First-principles data

compound	space group	theory	remark	volume per atom [Å^3/atom]	experiment
Re₂O₇	P2₁2₁2₁	PET-MAD (a learned potential that was trained on r2SCAN), at its own relaxed structure and not DFT's	-	15	volume = 14.38 Å³/atom (diffraction)
LuCo3B2	P6/mmm	HSEsol	-	10	volume = 10.77 Å³/atom (diffraction)
α-Zr	-	PBE0	-	24	volume = 23.28 Å³/atom (diffraction)
LaIr3	R-3m	HSE06+D3	-	18	-
C14 ScFe2	P63/mmc	r2SCAN0	-	16	ScFe2 (Fd-3m): volume = 14.53 Å³/atom (diffraction)
pyrite FeS₂	Pa3̄	MS2	-	13	volume = 13.25 Å³/atom (diffraction)
hexagonal Pd₂Ge	P6̄2m	PET-MAD (a learned potential that was trained on r2SCAN), at its own relaxed structure and not DFT's	-	15	-
InBa₃S₄Cl	I4/mcm	r2SCAN+D4	-	28	volume = 27.93 Å³/atom (296 K, diffraction)
W₃Eu₂O₁₂	C2/c	DFT (LDA)	-	13	volume = 13.89 Å³/atom (diffraction)
skutterudite Ru₄PrP₁₂	-	r2SCAN+rVV10	-	15	-
rock-salt BaS	Fm3̄m	DFT-PBEsol	-	32	volume = 32.58 Å³/atom (diffraction)
TiCl₄	P2₁/c	RPBE	it relaxed far from the starting structure	50	volume = 29.62 Å³/atom (150 K, diffraction)